ordered ZnS<sub>0.5</sub>Se<sub>0.5</sub> [P-4m2], (110) biaxial strain, ε = -1.5% by Stillinger-Weber (force field) → mean atomic volume 21.2 Å3/atom
Al<sub>5</sub>Co<sub>3</sub> [Im-3m] by MACE-MPA-0 (machine-learned potential) → polycrystalline shear modulus in the Voigt-Reuss-Hill approximation 68.88 GPa, aggregate Young's modulus Y (VRH) 180.2 GPa, stiffness matrix element C11 195.1 GPa, stiffness matrix element C12 137.0 GPa, stiffness matrix element C44 121.3 GPa, Poisson's ratio (Hill) 0.308
elemental silicon [Ia-3], external pressure of 1.5 GPa by PET-MAD-S 1.6 (machine-learned potential) (remark: without LO-TO splitting) → maximum zone-center phonon frequency (no LO-TO splitting) 466 1/cm; vs expt.: Si (diamond cubic, Fd-3m) at ambient pressure: highest zone-centre phonon 520 cm⁻¹ (single crystal, micro-Raman)
γ-TiCu [P4/nmm], -2% axial strain in the [001] direction by GGA-PBEsol → near-Fermi-level density of states (DOS, window half-width ≈ 0.2 eV) 0.603 states/eV per atom, Fermi-surface average of v<sub>F</sub> 3.624 10⁵ m/s
Pt<sub>3</sub>PdGe<sub>2</sub>Si<sub>2</sub> [Pm] by LDA → near-Fermi-level density of states (DOS, window half-width ≈ 0.2 eV) 0.252 states/eV per atom
hafnium(IV) telluride [P-3m1] by LDA → lowest optical phonon frequency at Γ (imaginary shown as negative) 107.3 1/cm
HfZrPdPtSi2 [No. 26], -0.8% biaxial strain in the (010) plane by optB88-vdW → theoretical band gap E<sub>g</sub> 0.00 eV
wurtzite gallium mononitride [P6<sub>3</sub>mc], lattice parameters set to AlN values by PBEsol0 → theoretical min. direct gap 4.430 eV; vs expt.: unstrained GaN (hexagonal, P63mc): band gap 3.4 eV
zirconium thallium carbide MAX phase by LDA → near-Fermi-level density of states (DOS, window half-width ≈ 0.2 eV) 0.291 states/eV per atom
Li<sub>4</sub>AgInPb<sub>2</sub> [R-3m] by PET-OMat-S (machine-learned potential) → lowest optical phonon frequency at Γ (imaginary shown as negative) 37.42 1/cm
Ti3NiSi4 [Pmc21] by GGA-PBE → near-Fermi-level density of states (DOS, window half-width ≈ 0.4 eV) 0.555 states/eV per atom
MgCdTe2 [R3m] by HSE06@PBE → theoretical band gap E<sub>g</sub> 1.93 eV